Calculated properties

- yttrium arsenide, (001) surface slab, thickness of about 12 Å, with substitution of the outermost Y by Lu: HSE work function Φ 4.24 eV
- Si4GeSn3 in R3m, neutral Sn-on-Si antisite (site 4 of 4), 32-atom cell: GGA-PBEsol average DOS within approximately ±0.4 eV of the Fermi level 0.071 states/eV per atom
- W6Mo in C2/m, (110)-oriented surface, 13.0 Å slab: r²SCAN average DOS within approximately ±0.2 eV of the Fermi level 0.609 states/eV per atom
- 1T-platinum diselenide in P-3m1, neutral selenium self-interstitial, +2.4% biaxial strain in the (0001) plane, 27-atom supercell: optB88-vdW average DOS within approximately ±0.4 eV of the Fermi level 0.339 states/eV per atom
- hexagonal gallium phosphide, (10-10)-oriented surface, 6.6 Å slab: r²SCAN electron affinity χ 3.77 eV; vs lab value: GaP (cubic, F-43m): electron affinity 4 eV
- cupric oxide in P4_2/mmc: GGA-PBEsol cell parameter a 2.905 Å, c-axis length 5.125 Å
- HfTi2GeO8 in Cmm2, neutral Ti vacancy (site 2 of 2), 24-atom cell, from the pure elements: TPSS (remark: doubtful: it includes the strain energy of another functional's geometry) E_f 15.54 eV
- AgAl in R-3m: GGA-PBE average DOS within approximately ±0.2 eV of the Fermi level 0.363 states/eV per atom
- CdZnSeTe in R3m, (11-20)-oriented surface, 4.4 Å slab: WC specific surface energy 0.33 J m⁻²
- HfSn2GeO8 in P2/m: SevenNet-l3i5 (machine-learned potential) incompressibility 189 GPa
- Ti3SnS8, Nb substituting for Ti in a sheet, 1 in 9: r²SCAN computed HOMO-LUMO gap 0.000 eV
- MoN in P63/mmc, (10-10) surface, 9.9 Å film: GGA-PBE average DOS within approximately ±0.2 eV of the Fermi level 0.523 states/eV per atom
- Ga4As3Sb in R3m, neutral antimony-site vacancy, 32-atom supercell: GGA-PBE mean outward displacement of first-shell atoms from the defect site -0.135 Å, maximum host-atom displacement 0.602 Å
- SnGeBi2Sb2Te8 in C2/m: r²SCAN average DOS within approximately ±0.4 eV of the Fermi level 0.399 states/eV per atom
- molybdenum in Im-3m: GGA-PBEsol atomic volume 15.3 A^3/atom; vs lab value: volume 15.59 Å³/atom (diffraction)
- rock salt cesium iodide, (001)-oriented surface, 7.8 Å slab: GGA-PBE valence band maximum below the vacuum level 5.20 eV; vs lab value: CsI (Pm-3m): ionisation energy 6.4 eV (photoemission threshold)
- h-zirconium ruthenium phosphide, phosphorus-site arsenic (next to 3 Ru and 6 Zr), 16.7% As doping: r²SCAN cell parameter a 6.489 Å, c-axis length 3.806 Å, ⟨d_NN⟩ (dopant site, 9-fold coordination) 2.694 Å, atomic volume change ΔΩ/Ω_0 1.269 %
- Ta2NbC3 in P-3m1, neutral niobium-site vacancy, 24-atom supercell, elemental reference states: GGA-PBEsol E_f 4.82 eV
- corundum-type indium oxide in R-3c, (0001)-oriented surface, 4.8 Å slab: r2SCAN+D4 valence band maximum below the vacuum level 5.65 eV; vs lab value: In2O3 (Ia-3): ionisation energy 8.15 eV
- Zr3WRu2Si3 in Amm2: GGA-PBE incompressibility 191 GPa
- Pb2Ge5Si5 in P3m1, neutral germanium-site vacancy (site 5 of 5), 36-atom supercell, elemental reference states: PET-OMat-S (machine-learned potential) E_f 2.49 eV
- ZrTiSi4 in F222, (110)-oriented surface, 8.6 Å slab: GGA-PBE average nearest-neighbor distance 2.545 Å, film thickness measured between the outermost atomic centers 7.721 Å, separation of the closest pair of atoms 2.446 Å
- InGa2N3 in P3m1, Ge substituting for Ga (site 2 of 4), 1 in 12: GGA-PBEsol (remark: doubtful) substitution energy E_sub 1.36 eV
- InGa2AsSb2 in P3m1, Se substituting for Sb (next to 1 Ga and 3 In), 1 in 8: rSCAN average DOS within approximately ±0.4 eV of the Fermi level 0.116 states/eV per atom
- gold, (311) surface slab, thickness of about 9 Å, with substitution of the outermost Au by Al: GGA-PBE work function Φ 4.55 eV
- hafnium titanate in P2_1/m, (010)-oriented surface, 7.3 Å slab: LAK electron affinity χ 3.78 eV
- GeSi2C2Sn in P3m1, neutral germanium-site vacancy (site 1 of 2), 48-atom supercell: PW91 average DOS within approximately ±0.4 eV of the Fermi level 0.100 states/eV per atom
- 2H-tungsten ditelluride in P6_3/mmc, ultrathin sheet, 3-layer-thick film: rev-vdW-DF2 electron affinity χ 3.92 eV
- WP2 in C2/m, (100) surface, 14.9 Å film: rev-vdW-DF2 average DOS within approximately ±0.2 eV of the Fermi level 0.448 states/eV per atom
- PdSeS in Pca2_1, (010)-oriented surface, 11.7 Å slab: GGA-PBEsol (remark: doubtful: the gap is so narrow that the bands may be crossed or inverted) computed band gap 0.03 eV; vs lab value: bulk PdSeS (alloy, Pbca): band gap 0.65 eV
- CsRbSnI6 in F-43m, Hf substituting for Sn, 1 in 4: MACE-MPA-0 (machine-learned potential) substitution energy E_sub -3.04 eV
- Pb5S4Se in I4/mmm: PET-OMAD-S (machine-learned potential) minimum optical phonon frequency ω_min at the Γ point (imaginary modes negative) 22.18 cm^-1